First-principles data

GFN1-xTB (tight binding) gives rhombohedral SiGe in R$\bar{3}$m (remark: without LO-TO splitting) a highest phonon wavenumber at q = 0 (without LO–TO splitting) of 432 cm⁻¹. Experiment gives Si0.5Ge0.5 (diamond-type random alloy, Fd-3m) a highest zone-centre phonon of 490 cm⁻¹ (film, 300 K, Raman scattering).
GGA-PBEsol predicts that Sr4NiPtCu2P4 in Imm2 (+2% biaxial strain in the (001) plane) (remark: doubtful) has an electronic density of states near the Fermi level (within about 0.4 eV) of 0.329 states/eV per atom.
HSE gives BaHfO5Si in No. 15 a formation energy per atom of -3.26 eV per atom.
PET-OMat-S (machine-learned potential) predicts that tetragonal Ag$_2$MgSiS$_4$ in I$\bar{4}$ has a single-crystal elastic constant C44 of 21.82 GPa, a Poisson's ratio (Voigt–Reuss–Hill average) of 0.357, a polycrystalline longitudinal sound velocity of 4.676 km s⁻¹, an aggregate shear-wave velocity V$_S$ of 2.205 km s⁻¹ and a Debye temperature Θ$_D$ from the average sound velocity of 263.3 K.
DFT-LDA predicts that GaAl5P6 in Pmm2 (on the lattice of GaAl5As6) has a calculated E$_g$ (direct) of 1.598 eV.
MVS predicts that orthorhombic Zn$_2$Hg$_2$MgSe$_5$ in Imm2 has a conduction-band effective mass of 0.16 mₑ.
HLE17 predicts that trigonal MnCd$_2$I$_6$ in P$\bar{3}$1m has a maximum spin magnetic moment on a single atom of 4.554 μ_B.
HSE gives monoclinic SnZnAg$_2$S$_3$Te in Cm a conduction-band effective mass of 0.15 mₑ.